In$_{12}$PaSb$_3$O$_{28}$ in C2/m, No. 12 by hybrid DFT (HSE06) => ΔH$_f$ -1.65 eV per atom
HoCuGe in P6$_3$mc, No. 186 by DFT (r2SCAN) => modulus of elasticity in shear 60 GPa, elastic modulus 149 GPa
LuCoAl in Amm2 by DFT (r2SCAN) (remark: the magnetic order is undecided) => maximum atomic magnetic moment μ$_{max}$ 1.65 μB, saturation magnetic polarisation J$_s$ 0.00 T, abs(P(E$_F$)) 0.00 %, energy of the lowest non-ferromagnetic order relative to the ferromagnetic state -2 meV per magnetic atom
CuHg$_2$AlTe$_4$ in I-4, No. 82 by hybrid DFT (HSE06) => calculated E$_g$^dir 1.01 eV, calculated band gap including spin-orbit coupling 0.76 eV
Sc$_2$CoAl$_4$Ge$_2$ in I4/mmm, No. 139 by DFT (r2SCAN) => bulk elastic modulus 105 GPa
CdI2-type RhTe$_2$ by DFT (r2SCAN) => net spin moment 0.00 Bohr magnetons per atom
Ba$_3$Zn$_2$Ga(010) surface in C2/c, No. 15 by DFT (r2SCAN) => work function φ 1.88 eV
Fe6Ge2Si in P-62m by DFT (r2SCAN) => modulus of elasticity in shear 68 GPa, elastic modulus 180 GPa
chalcopyrite MgSnAs$_2$(101) surface in I-42d, No. 122 by DFT (r2SCAN) => surface energy 0.73 J/m2
Cu$_7$Au$_3$ in C2/m, No. 12 by DFT (r2SCAN) => net spin moment 0.00 Bohr magnetons per atom
BiO(NO$_3$) in Aem2, No. 39 by the RPA on parting layers (on PBEsol's orbitals, with r2SCAN+D4's spacing and relaxation) => exfoliation energy per unit area at the RPA level 13.8 meV/Å²
Rb2CaF4 in I4/mmm by TDDFT on the F centre (PBE0, in an embedded cluster) => TDDFT mean energy of the F-centre absorption band 3.04 eV, TD-DFT energy of the lowest component of the F-centre absorption band 2.77 eV, F-center band splitting (TDDFT) 0.80 eV
Ag$_2$GeTe$_2$S in Cmc2$_1$, No. 36 by HSE06+D3 => calculated E$_g$^dir 1.10 eV, calculated band gap including spin-orbit coupling 0.80 eV, density ρ 6.00 g/cm3, formation energy with respect to competing phases 84 meV per atom
YSb7(PO4)8 in Cm by rev-vdW-DF2 => V/N 13.5 Å³ per atom
Lu$_3$Co$_2$Cd in P4/mmm, No. 123 by DFT (r2SCAN) => net spin moment 0.00 Bohr magnetons per atom
SrGa$_2$Te$_4$ in Cccm, No. 66 by hybrid DFT (HSE06) => V/N 33.6 Å³ per atom; vs lab value: volume = 32.54 Å³/atom (diffraction)
RbU$_3$O$_9$ in P6/mmm, No. 191 by DFT (r2SCAN) => V/N 17.9 Å³ per atom
CsNaTe in P4/nmm, No. 129 by HSE06+D3 => net spin moment 0.00 Bohr magnetons per atom
CaZn5 in P6/mmm by r2SCAN+rVV10 => bulk elastic modulus 76 GPa
Ca$_3$ZnAl$_4$O$_{10}$ in Pca2$_1$, No. 29 by DFT (r2SCAN) => modulus of elasticity in shear 60 GPa, elastic modulus 151 GPa
Tb2Ir2In in C2/c, (010) surface by DFT (r2SCAN) => surface energy 1.23 J/m2
Sc6Cu2O in P21/c, (11-2) surface by DFT (r2SCAN) => surface energy 1.60 J/m2
CuGe$_{15}$Te$_8$Se$_8$ in P1, No. 1 by DFT (r2SCAN) => ΔH$_f$ -0.09 eV per atom
Y$_2$ScNi in Pnma, No. 62 by DFT (r2SCAN) => net spin moment 0.00 Bohr magnetons per atom
Li$_5$Hg$_2$Sn in I4/mmm, No. 139 by r2SCAN+rVV10 => ΔH$_f$ -0.40 eV per atom
Na$_3$OI in P6$_3$/mmc, No. 194 by r2SCAN+rVV10 => V/N 20.8 Å³ per atom
ScPtZn in Cmcm, No. 63 by r2SCAN+rVV10 => bulk elastic modulus 138 GPa
NiO(OH) in Cm, No. 8 by r2SCAN+U+rVV10 => density ρ 4.71 g/cm3, formation energy with respect to competing phases 47 meV per atom; vs lab value: NiO(OH) (β): density = 4.62 g/cm³ (powder, X-ray diffraction)
CuTiF$_6$(010) surface in P-1, No. 2 by HSE06, as a correction to r2SCAN+rVV10 => HSE06 ionisation potential (IP) 10.03 eV, HSE06 electron affinity 5.53 eV
Mg4ZnSe5 in Cmc21, ion: Mn2+ by r2SCAN+U, scaled to measurement => r²SCAN+U emission energy E$_{em}$ of Mn²⁺ 2.341 eV
CaZn2As2 in P-3m1, (20-21) surface by r2SCAN+rVV10 => surface energy 0.80 J/m2
SnSb$_4$Te$_7$ in P-3m1, No. 164 by optB86b-vdW => density ρ 6.38 g/cm3, formation energy with respect to competing phases 0 meV per atom